DFT results

[HSE06@PBE] Sb8Se6Te5S, ultrathin sheet, +2% biaxial strain in its plane: theoretical smallest direct gap = 1.037 eV
[AM05] TiTaW6 [Pmmm], +1.6% biaxial strain in the (001) plane, other dimensions held: density of states within about 0.2 eV of the Fermi level = 0.545 states/eV per atom
[DFT-PBEsol] rhombohedral As2FeAlO6 [R3m, No. 160]: lattice constant a = 5.421 Å, lattice constant c = 14.25 Å, density = 4.515 g/cm³, mean distance to the nearest neighbour = 1.848 Å
[MACE-MPA-0 (machine-learned potential)] rhombohedral ordered Ta0.5Nb0.5P [R-3m, No. 166]: shear modulus (Hill average) = 84.53 GPa, Young's modulus (Hill average) = 217.9 GPa, elastic constant C11 = 266.7 GPa, elastic constant C12 = 87.26 GPa, elastic constant C13 = 147.6 GPa, elastic constant C33 = 261.4 GPa
[DFT (LDA)] tetragonal HfSi2N4 [I-42d, No. 122]: theoretical band gap = 3.19 eV
[PET-OMat-S (machine-learned potential)] trigonal HfTaNb4N6 [P3m1, No. 156] (remark: without LO-TO splitting): highest zone-center phonon frequency = 560 cm⁻¹
[DFT-PBE] hexagonal NbCrGe [P-62m, No. 189], +4.5% uniaxial strain along [0001], other dimensions held: density of states within about 0.2 eV of the Fermi level = 0.637 states/eV per atom
[DFT-PBEsol] TiNbMoAl [F-43m] (remark: doubtful): density of states within about 0.2 eV of the Fermi level = 0.369 states/eV per atom, mean Fermi velocity = 2.121 10⁵ m/s
[MACE-MPA-0 (machine-learned potential)] orthorhombic SrAl2HfO6 [Imm2, No. 44], -1.6% biaxial strain in the (001) plane: volume = 10.4 Å³ per atom
[DFT (r2SCAN)] Ti2NbMoS8 [P3m1]: theoretical band gap = 0.00 eV
[DFT-PBEsol] orthorhombic Pb3CdSeTe3 [Amm2, No. 38]: lattice constant a = 4.511 Å, lattice constant b = 12.21 Å, lattice constant c = 9.151 Å, density = 7.879 g/cm³, mean distance to the nearest neighbour = 2.914 Å, shortest distance from Te to its first shell of neighbours = 2.881 Å
[DFT (r2SCAN)] tetragonal Sr2SnZrO6 [I4/m, No. 87], on the lattice of Sr2SnTiO6: theoretical band gap = 5.45 eV
[DFT-PBE] monoclinic HgZn6O7 [C2/m, No. 12]: density = 7.471 g/cm³, mean distance to the nearest neighbour = 2.129 Å, lattice constant a = 10.22 Å, lattice constant b = 3.053 Å, lattice constant c = 10.12 Å, β of the conventional cell = 97.30 °
[DFT-PBE] β-Ta [P42/mnm], +1% biaxial strain in the (001) plane: strain normal to the (001) plane = -0.946 %
[optB88-vdW] rock-salt InN [Fm-3m, No. 225]: volume = 13.2 Å³ per atom [experiment: InN (P63mc): volume 15.39 Å³/atom (diffraction)]
[PET-OMat-S (machine-learned potential)] rhombohedral Al5B2N7 [R3m, No. 160]: formation energy = -1.13 eV per atom
[RPBE] tetragonal LiLaZn4Ge4 [P4mm, No. 99], +3% uniaxial strain along [110], other dimensions held: density of states within about 0.2 eV of the Fermi level = 0.201 states/eV per atom
[LDA (VWN)] orthorhombic NiSi [Pmmn, No. 59]: density of states within about 0.2 eV of the Fermi level = 0.288 states/eV per atom, mean Fermi velocity = 5.740 10⁵ m/s
[SevenNet-l3i5 (machine-learned potential)] AlTaO4 [Cm], Cm order with 50% unlike pairs: energy relative to the Cmc21 order = -27.88 meV/atom
[r²SCAN+rVV10] trigonal In2B4N3Sb3 [P3m1, No. 156]: volume = 15.8 Å³ per atom
[vdW-DF-C09] orthorhombic HfZrTaNb2N5 [Imm2, No. 44], +3.6% shear strain between [001] and [100]: density of states within about 0.2 eV of the Fermi level = 0.368 states/eV per atom
[SevenNet-0 (machine-learned potential)] WMnO4 [Cmmm]: lowest optical phonon at the zone centre (negative if imaginary) = -28.69 cm⁻¹
[rev-vdW-DF2] rhombohedral GaBNSb [R3m, No. 160]: volume = 15.4 Å³ per atom
[WC] NaLiS2 [P63/mmc]: mean electron effective mass = 0.37 electron masses
[rev-vdW-DF2] Mn2P2S3Se3 [R3], -0.5% biaxial strain in the (0001) plane: volume = 21.2 Å³ per atom
[PET-OMAD-S (machine-learned potential)] orthorhombic Hf2NbTa2C5 [Imm2, No. 44] (remark: without LO-TO splitting): highest zone-center phonon frequency = 649 cm⁻¹
[hybrid DFT (HSE06)] VSe2, ultrathin sheet, -1% biaxial strain in its plane: net magnetic moment = 0.33 μB per atom
[PET-MAD-S 1.6 (machine-learned potential)] GaAl2P3 [P3m1]: formation energy = -0.67 eV per atom
[DFT-PBEsol] Ga2AlSb3 [P3m1] (remark: doubtful): density = 5.103 g/cm³
[HSEsol] SnO, ultrathin sheet, +1.2% uniaxial strain along a shortest lattice vector: electron affinity = 2.19 eV
[DFT-PBE] orthorhombic PdNi3 [Pmmm, No. 47]: lattice constant a = 2.619 Å, lattice constant b = 3.539 Å, lattice constant c = 5.227 Å, density = 9.684 g/cm³, mean distance to the nearest neighbour = 2.495 Å
[AM05] tetragonal CuNi7C2 [P4/mmm, No. 123] (remark: doubtful: it includes the strain energy of another functional's geometry): formation energy = 0.26 eV per atom